MgHg2ZnTe4 [Pmm2] was studied in SCAN (remark: doubtful: it includes the strain energy of another functional's geometry), where its ΔE_f equals -0.43 eV per atom.

monoclinic AlGaO3 [C2/c] was studied in SOGGA, where its theoretical band gap equals 2.91 eV. In experiments on AlGaO3 (alloy, R-3c), the band gap is 6.45 eV (film, XPS energy-loss onset).

Within GGA-PBEsol, VRh [P4/mmm] (+1% uniaxial strain along [100]) is found to have a density of states N(E) averaged over approximately E_F ± 0.2 eV of 1.091 states/eV per atom, an average band velocity magnitude at E_F of 4.349 10⁵ m/s, a strain energy of 1.260 meV/atom and an axial stress under uniaxial loading (tensile positive) of 3.237 GPa.

monoclinic C18H10F2N2 [P21/c] was studied in DFT-LDA (remark: doubtful: it includes the strain energy of another functional's geometry), where its ΔE_f equals -0.18 eV per atom.

In3Ga4P4As3 [R3m] was studied in r2SCAN meta-GGA, where its mean atomic volume equals 23.7 Å3/atom.

Within r²SCAN+D3(BJ), monoclinic Cu2TiTe3 [P21/m] is found to have a ΔE_f of -0.45 eV per atom.

tetragonal Nb5Ge3 (+0.5% biaxial strain parallel to (100)) was studied in r2SCAN meta-GGA, where its mean atomic volume equals 16.9 Å3/atom.

monoclinic TiTaO4 [P21/c] was studied in r2SCAN meta-GGA, where its maximum atom-resolved spin moment equals 0.793 Bohr magnetons.

cubic TiB12 [Fm-3m] (lattice fixed to that of HfB12) was studied in GGA-PBEsol, where its theoretical band gap equals 0.00 eV.

orthorhombic Ta2PdPtGe2 [Pmc21] was studied in r2SCAN meta-GGA (remark: doubtful: it includes the strain energy of another functional's geometry), where its ΔE_f equals -0.42 eV per atom.

Within DD-RSH-CAM, HfS2O6 [P-3m1] is found to have a theoretical lowest direct band-gap energy E_dir of 7.495 eV and a median energy of optical transitions of 12.81 eV.

trigonal MgBeCd2Te4 [P3m1] was studied in PET-MAD-S 1.6 (machine-learned potential), where its ΔE_f equals -0.62 eV per atom.

LaYAl2O6 [R32] was studied in DFT-LDA, where its ΔE_f equals -3.69 eV per atom.

Within r2SCAN meta-GGA, tetragonal W5Ta [P4/mmm] is found to have a mean atomic volume of 16.3 Å3/atom.

triclinic ordered Sn2Ge2H3Cl5 [P-1] was studied in HSE06+D3, where its mean atomic volume equals 26.9 Å3/atom.

Within AM05, orthorhombic Cr2MoCo5 [Cmmm] is found to have a ΔE_f of 0.06 eV per atom.

trigonal Cd5MgSe4Te2 [P3m1] (uniaxial strain ∥ [11-20]: -0.8%) was studied in r2SCAN meta-GGA, where its mean atomic volume equals 30.4 Å3/atom.

Within HSE06 hybrid DFT, CrV3C2N2 [P-6m2] (remark: doubtful: the run may have ended in a false, metastable or unconverged electronic or spin state) is found to have a net spin moment of 0.23 μ_B/atom.

monoclinic ZrTi2SnS8 [P2] was studied in HSE06+D3(BJ), where its theoretical band gap equals 0.84 eV.

WCrO6 [P4/nmm] was studied in r2SCAN meta-GGA, where its mass per unit volume equals 4.912 g cm⁻³, its mean NN distance equals 1.750 Å, its lattice parameter a equals 5.083 Å, its c lattice constant equals 8.684 Å and its ⟨d⟩ from the Cr site to its 5 NNs equals 1.781 Å.

Within HSE06 hybrid DFT, hexagonal AlB2 (aluminum diboride) [P6/mmm] is found to have a density of states N(E) averaged over approximately E_F ± 0.2 eV of 0.106 states/eV per atom.

cubic MgLa3O [Pm-3m] (at 2 GPa) was studied in HSE06 hybrid DFT, where its theoretical band gap equals 0.00 eV.

Within r2SCAN meta-GGA, orthorhombic HfCr2N [Cmmm] is found to have a ΔE_f of -0.38 eV per atom.

Within SevenNet-l3i5 (machine-learned potential), rhombohedral ordered Cd0.4Zn0.6S0.6Se0.4 [R3m] is found to have an elastic tensor component C44 of 14.91 GPa, an isotropic Poisson ratio (VRH) of 0.354, a longitudinal wave velocity of the polycrystalline aggregate of 4.164 km/s, a shear sound speed (polycrystalline) of 1.977 km/s and an elastic Debye temperature θ_D of 229.7 K.

B2Br3I3 [Pm] (at 2 GPa) was studied in HSE06+D3, where its lattice parameter a equals 6.422 Å, its cell parameter along the b axis equals 6.724 Å, its c lattice constant equals 6.570 Å, its mass per unit volume equals 4.305 g cm⁻³, its mean NN distance equals 1.968 Å and its smallest first-neighbour distance of iodine equals 2.095 Å.

Within N12, chalcopyrite zinc tin arsenide (+0.75% biaxial strain parallel to (001)) is found to have a strain energy of 0.663 meV/atom and a mean in-plane stress σ_∥ (positive = tensile) of 0.646 GPa.

Within MACE-MPA-0 (machine-learned potential), tetragonal Cd2GeSe4 [I-4] is found to have a Voigt–Reuss–Hill shear modulus of 14.39 GPa, a Young's modulus (Voigt–Reuss–Hill average) of 36.98 GPa, a total energy with respect to the Aem2 structure of -59.95 meV/atom, an isotropic Poisson ratio (VRH) of 0.285, a longitudinal wave velocity of the polycrystalline aggregate of 3.054 km/s and a shear sound speed (polycrystalline) of 1.676 km/s.

Within OFR2, cubic LiAg2 [Fd-3m] is found to have a mean atomic volume of 18.8 Å3/atom.

hexagonal TaW3Se6Te2 [P-6m2] was studied in DFT-LDA (remark: doubtful: it includes the strain energy of another functional's geometry), where its ΔE_f equals -0.49 eV per atom.

Within GGA-PBEsol, tetragonal Y2AuZn3 [P4mm] is found to have a mass per unit volume of 8.165 g cm⁻³, a mean NN distance of 2.803 Å, a lattice parameter a of 3.315 Å, a c lattice constant of 10.56 Å and a ⟨d⟩ from the Zn site to its 10 NNs of 2.971 Å.

Within GGA-PBEsol, tetragonal Nb2Rh2TlSb [I-42d] is found to have a min. optical phonon freq. at Γ (imag. as negative) of 76.47 1/cm.

Ga7P3As3Sb [Imm2] was studied in TM, where its directional harmonic mean hole mass ⟨1/m_h*⟩⁻¹ equals 0.171 m0.